Q: What does BLYP give for VNb₂Si₂ (space group P4/mbm)?
A: The formation energy per atom is -0.39 eV per atom.

Task: estimate the DFT-PBEsol result for Li3GaN2 (space group Ia-3) (-1% biaxial strain in the (110) plane) (remark: without LO-TO splitting).
Answer: ω_max(Γ) 753 1/cm

Task: estimate the DFT-r2SCAN result for η-Sn₄Au (space group Ccce).
Answer: volume per atom 25.5 Å^3/atom
Experiment gives Sn4Au (Aea2) a volume of 24.84 Å³/atom (diffraction).

Q: What does rev-vdW-DF2 give for Sn₄TaS₇Se₃ (space group P3m1)?
A: The density of states within about 0.4 eV of the Fermi energy is 0.192 states/eV per atom.

Task: estimate the DFT-PBEsol result for Al3Te2Se2 (space group C2/m) (+1.5% biaxial strain in the (100) plane, other dimensions held).
Answer: theoretical E_gap 0.00 eV

Task: estimate the DFT-PBEsol result for GaNaS₂ (space group I4̄2d) (keeping the AgGaS₂ lattice).
Answer: C11 82.26 GPa, C12 69.15 GPa, C13 66.23 GPa, C33 71.02 GPa and C44 -35.08 GPa

Q: What does DFT-r2SCAN give for ordered Hg₀.₂Zn₀.₈Te (space group R3m) (+1% strain applied along the [0001] axis)?
A: The effective mass of electrons is 0.08 m_e.

Task: estimate the r2SCAN+D3(BJ) result for NSe (space group P2₁/c).
Answer: volume per atom 18.2 Å^3/atom

Task: estimate the rSCAN result for Ga₅CoFe₄ (space group P4/mmm).
Answer: density of states within about 0.2 eV of the Fermi energy 0.872 states/eV per atom, spin polarization near the Fermi level -54.90 % and largest single-site spin moment (m_max) 2.127 μ_B

Q: What does DFT-r2SCAN give for Ag₅Te₂Se (space group C2/c)?
A: The theoretical E_gap is 0.00 eV.

Task: estimate the DFT (LDA) result for Sn₂Ga₂Y₂N (space group I4/mmm).
Answer: density of states within about 0.2 eV of the Fermi energy 0.346 states/eV per atom

Q: What does DFT (LDA) give for GaS (gallium(II) sulfide) (space group Cmcm)?
A: The mh* (harmonic average over directions) is 0.368 m_e.

Task: estimate the PET-OMat-S (machine-learned potential) result for Co4Pt5In (space group P4/mmm).
Answer: volume per atom 14.4 Å^3/atom

Q: What does MACE-MPA-0 (machine-learned potential) give for YCd₂SrTe₄ (space group Imma) (Imma ordering, 46% unlike pairs)?
A: The volume per atom is 32.9 Å^3/atom.

Q: What does PBEsol+D3(BJ) give for a free-standing 2D crystal of InSe (indium monoselenide)?
A: The effective mass of electrons is 0.18 m_e.

Q: What does DFT-r2SCAN give for LuKO₂ (space group P6₃/mmc) (external pressure of 5 GPa)?
A: The theoretical direct band gap is 4.606 eV.

Task: estimate the DFT-PBEsol result for MgKSbBr₂Cl₄ (space group C2).
Answer: formation energy per atom -1.45 eV per atom

Task: estimate the SCAN+rVV10 result for VMn2 (space group Fd-3m).
Answer: density of states within about 0.2 eV of the Fermi energy 1.469 states/eV per atom

Q: What does DFT-r2SCAN give for NbFeGe₂ (space group Pmmn) (AFM ↑↑↓↓)?
A: The theoretical E_gap is 0.00 eV.

Q: What does MGGAC give for Heusler AlNi₂Cr?
A: The total magnetic moment per atom is 1.18 Bohr magnetons per atom.

Task: estimate the DFT-r2SCAN result for Fe₇ScZr (space group Cm).
Answer: density of states within about 0.2 eV of the Fermi energy 0.558 states/eV per atom, spin polarization near the Fermi level -31.46 % and largest single-site spin moment (m_max) 2.710 μ_B

Q: What does DFT-PBEsol give for CuLa₃GeS₇ (space group P6₃)?
A: The mh* (harmonic average over directions) is 1.014 m_e.

Q: What does HISS give for rutile SnO2 (space group P42/mnm) (+0.8% uniaxial strain along [110])?
A: The theoretical E_gap is 4.34 eV.
In the lab, unstrained SnO2 (P42/mnm) shows a band gap of 3.6 eV (300 K, optical).

Q: What does TM give for BSiSbN₄ (space group R3)?
A: The effective mass of electrons is 0.63 m_e.